Calculated properties

crystal	space group	experiment	method	result
cubic Laves phase ZrCo2	-	-	LAK	Zr spin magnetic moment ms 0.54 Bohr magnetons; Co spin magnetic moment ms 1.85 Bohr magnetons
Zr3Al	Pm-3m	-	BEEF-vdW	Zr spin magnetic moment ms 0.00 Bohr magnetons
ZrAu2	I4/mmm	-	HSE06 hybrid DFT	Zr spin magnetic moment ms 0.24 Bohr magnetons
C15 ZrZn2	Fd-3m	-	revPBE	Zr spin magnetic moment ms 0.58 Bohr magnetons
AuBe5-type ZrNi5	-	-	DFT-LDA	Zr spin magnetic moment ms 0.00 Bohr magnetons; Ni spin magnetic moment ms 0.00 Bohr magnetons
C15 ZrFe2	Fd-3m	ordered moment -0.32 μB (single crystal, for Zr, 4.2 K, polarized and unpolarized neutron diffraction), ordered moment 1.56 μB (MgCu2 type, for Fe)	HSE06 hybrid DFT	Zr spin magnetic moment ms 0.97 Bohr magnetons; Fe spin magnetic moment ms 3.03 Bohr magnetons
B2 zirconium cobalt	Pm-3m	-	r2SCAN meta-GGA	Zr spin magnetic moment ms 0.23 Bohr magnetons
Zr2Co	I4/mcm	-	vdW-DF2	Zr spin magnetic moment ms 0.00 Bohr magnetons; Co spin magnetic moment ms 0.00 Bohr magnetons
zirconium trichloride	P6_3/mcm	-	HSEsol	Zr spin magnetic moment ms 0.24 Bohr magnetons